With r2SCAN+rVV10, we obtain for Al4B3P7 (Imm2, #44) (remark: doubtful: it includes the strain energy of another functional's geometry) a formation energy of -0.42 eV atom⁻¹.
With r²SCAN, we obtain for SrAuAs (P-6m2) (+2.4% biaxial strain in the (0001) plane, other dimensions held) an average distance from each atom to its closest neighbor of 2.895 Å, a min. Au–1NN distance of 2.632 Å and a longest Au–X distance (X = first-shell neighbor) of 2.632 Å.
Calculations on Ru2AgSn4 (R-3m) with PET-MAD-S 1.6 (machine-learned potential) yield an elastic constant C44 of 48.84 GPa, a Poisson's ratio (Voigt–Reuss–Hill average) of 0.351, a longitudinal sound velocity vl (polycrystalline) of 3.989 km s⁻¹, a speed of sound (shear waves, polycrystal) of 1.910 km s⁻¹ and a θD^el of 230.6 K.
With r2SCAN+D3(BJ)-ATM, we obtain for V3SnGe5 (C2, #5) a N(E) within ~0.2 eV of EF of 0.594 states/eV per atom.
With GGA-PBEsol, we obtain for NaLiSn2Cl6 (R3) a θD^el of 143.3 K.
Calculations on YAu2Cu3O6 (C2/m, #12) with MN12-SX yield a calculated minimum direct energy gap of 1.681 eV.
With r2SCAN+rVV10, we obtain for rock-salt gallium(III) nitride (Fm-3m, #225) (+1.5% (110) biaxial strain) a V/N of 9.5 Å³ per atom. Experimentally, unstrained GaN (P63mc) has a volume of 11.52 Å³/atom (diffraction).
Calculations on 8H-zinc sulphide with r²SCAN yield a conduction-band effective mass of 0.20 mₑ. Experiment gives ZnS (F-43m) an electron mass of 0.2 m_e (infrared cyclotron resonance in pulsed fields).
With GGA-PBEsol, we obtain for C4H7BrINTe2 (Cc, #9) (external pressure of 9 GPa) a calculated Eg of 0.92 eV.
Calculations on EuPd5 (F-43m, #216) with PET-OMat-S (machine-learned potential) yield a bulk modulus of 110 GPa.
With GGA-PBEsol, we obtain for Ag3Te6BrCl2 (P1) a V/N of 28.3 Å³ per atom.
With r²SCAN, we obtain for SrRuO3 (SRO) (Imma, #74) (-1% (010) biaxial strain) a longest Ru–X distance (X = first-shell neighbor) of 1.999 Å and an out-of-plane strain normal to (010) of 0.690 %.
Calculations on CuAgSn6 (R-3, #148) with GGA-PBEsol yield a bulk modulus of 63 GPa.
Calculations on K2GeBr3Cl2I (Cm, #8) with GGA-PBEsol yield a formation energy of -1.23 eV atom⁻¹.
With GGA-PBEsol, we obtain for Cs2LiLuI6 (Fm-3m, #225) (remark: doubtful) a hole effective mass (harmonic mean over directions) of 0.805 mₑ.
Calculations on Mg2HgS2Te (Cm) with PET-MAD-S 1.6 (machine-learned potential) yield a lowest optical phonon frequency at Γ (imaginary shown as negative) of 32.75 1/cm.